With HSE06@PBE, we obtain for K2Pt (space group Fm-3m, #225) a calculated band-gap energy of 2.27 eV.
Calculations on CSi (space group P3m1, #156) with PET-MAD-S 1.6 (machine-learned potential) yield a direction-averaged lattice contribution to the thermal conductivity at 300 K of 411.3 W m⁻¹ K⁻¹, a lattice contribution to the thermal conductivity normal to the c axis at 300 K of 435.4 W m⁻¹ K⁻¹, a lattice thermal conductivity parallel to c (300 K) of 363.1 W m⁻¹ K⁻¹ and a mean phonon thermal conductivity κph at 300 K, excluding phonon-isotope scattering of 453.0 W m⁻¹ K⁻¹. In the lab, CSi (4H, P63mc) shows a thermal conductivity of 345 W/(m K) (single crystal, along c, 300 K, semi-insulating). In the lab, CSi (6H, P63mc) shows a thermal conductivity of 4.9 W/(cm K) (in the basal plane, 298 K). In the lab, CSi (phase not stated) shows a thermal conductivity of 4.9 W/(cm K) (approximate).
With PET-OMAD-S (machine-learned potential), we obtain for wurtzite BP (remark: without LO-TO splitting) a highest-frequency Γ mode without LO–TO splitting of 788 cm^-1. When BP (zinc blende, F-43m) is measured, the highest zone-centre phonon is 794 cm⁻¹ (300 K, Raman scattering).
Calculations on B6MoV2 (space group R-3m, #166) with revPBE yield a calculated band-gap energy of 0.00 eV.
Calculations on wurtzite GaN with HSE06@PBE yield a calculated band-gap energy of 3.21 eV. Measurements on it find a band gap of 3.4 eV (wurtzite, optical).
With Tersoff (force field), we obtain for BeO (space group F-43m, #216) an atomic volume of 7.4 Å3/atom. When BeO (P63mc) is measured, the volume is 6.90 Å³/atom (diffraction).
Calculations on body-centered cubic Na (at 4 GPa) with r2SCAN yield an atomic volume of 27.9 Å3/atom. When Na (Im-3m) at ambient pressure is measured, the volume is 37.71 Å³/atom (5 K, diffraction).
With PBE, we obtain for ZrTi2C3 (space group P-3m1) a DOS near EF (about ±0.2 eV) of 0.150 states/eV per atom.